{"formula": "strontium aluminum tantalate", "sg": "P4/mmm", "case": "-0.5% uniaxial strain along [100]", "xc": "PET-MAD-S 1.6 (machine-learned potential)", "volume per atom [Å3/atom]": 12.0}
{"formula": "ilmenite zinc metastannate", "case": "+2% biaxial strain in the (0001) plane", "xc": "DFT-PBEsol", "volume per atom [Å3/atom]": 11.7}
{"formula": "Co3Pd3Ni2", "sg": "Pmm2", "xc": "DFT-PBEsol", "volume per atom [Å3/atom]": 12.1}
{"formula": "W7Mo", "sg": "C2/m", "case": "+2.4% biaxial strain in the (001) plane", "xc": "EAM (force field)", "volume per atom [Å3/atom]": 16.3}
{"formula": "Au₄MnO₄", "sg": "I-42m", "case": "-0.75% uniaxial strain along [001]", "xc": "MACE-MPA-0 (machine-learned potential)", "volume per atom [Å3/atom]": 15.5}
{"formula": "In₂GaP₂As", "sg": "P3m1", "xc": "SevenNet-0 (machine-learned potential)", "volume per atom [Å3/atom]": 25.6}
{"formula": "SnGe₃O₈", "sg": "C2", "xc": "DFT-PBEsol", "volume per atom [Å3/atom]": 15.2}
{"formula": "Li₂AuSb", "sg": "F-43m", "xc": "DFT (r2SCAN)", "volume per atom [Å3/atom]": 17.6, "lab value": "volume 16.71 Å³/atom (diffraction)"}
{"formula": "magnesium indium oxide", "sg": "I4/mmm", "xc": "DFT-PBEsol", "volume per atom [Å3/atom]": 11.5}
{"formula": "PbZnS₂", "sg": "Cm", "xc": "rev-vdW-DF2", "volume per atom [Å3/atom]": 24.7}
{"formula": "SnReS₃Se", "sg": "P3m1", "xc": "PBE+D3(BJ)", "volume per atom [Å3/atom]": 20.3}
{"formula": "platinum monogermanide", "sg": "F-43m", "xc": "DFT-PBE", "volume per atom [Å3/atom]": 22.3, "lab value": "PtGe (Pnma): volume 16.08 Å³/atom (diffraction)"}
{"formula": "CuInCl₄", "sg": "P2/m", "xc": "DFT (LDA)", "volume per atom [Å3/atom]": 21.2}
{"formula": "InAuO", "sg": "Cmme", "xc": "DFT-PBEsol", "volume per atom [Å3/atom]": 19.7}
{"formula": "wurtzite SnC", "sg": "P63mc", "case": "+1.5% biaxial strain in the (0001) plane", "xc": "PET-MAD-S 1.6 (machine-learned potential)", "volume per atom [Å3/atom]": 16.5}
{"formula": "zinc-blende SiGe", "sg": "F-43m", "xc": "optB88-vdW", "volume per atom [Å3/atom]": 22.2}